Calculated properties

BaClSTl [R3m, no. 160]; rVV10; mean atomic volume: 34 Å³ per atom
Mg$_2$S$_2$SeTe$_2$Zn$_3$ [Cm, no. 8]; r2SCAN meta-GGA; static dielectric constant: 9
3R-NbS2 [R3m], +1.5% shear strain between [11-20] and [1-100]; GFN1-xTB (tight binding) (remark: without LO-TO splitting); highest phonon wavenumber at q = 0 (without LO–TO splitting): 344 1/cm; vs experimental value: unstrained NbS2 (3-layer polytype, R3m): highest zone-centre phonon = 450 cm⁻¹ (Raman spectroscopy)
CaFe$_2$Ir$_2$Sn$_4$Sr [C222, no. 21]; r2SCAN meta-GGA (remark: not the ground state); DOS near E$_F$ (about ±0.2 eV): 0.524 states/eV per atom; spin polarization around the Fermi energy: -1.39 %; maximum local spin moment: 3.062 Bohr magnetons
SrLu2O4 [Cmcm]; r2SCAN+rVV10 (remark: doubtful: it includes the strain energy of another functional's geometry); E$_f$: -3.7 eV/atom
MgNa$_2$SiTe$_4$ [I-4, no. 82]; DFT (PBEsol); static dielectric constant: 14
Sr-Ag-Zn-Sn compound SrAgZn$_2$Sn [Imm2, no. 44]; r2SCAN+rVV10+SOC; DOS near E$_F$ (about ±0.2 eV): 0.423 states/eV per atom
Ti-Ru-In compound TiRu$_2$In [Fm-3m, no. 225]; DFT-LDA; mean atomic volume: 15 Å³ per atom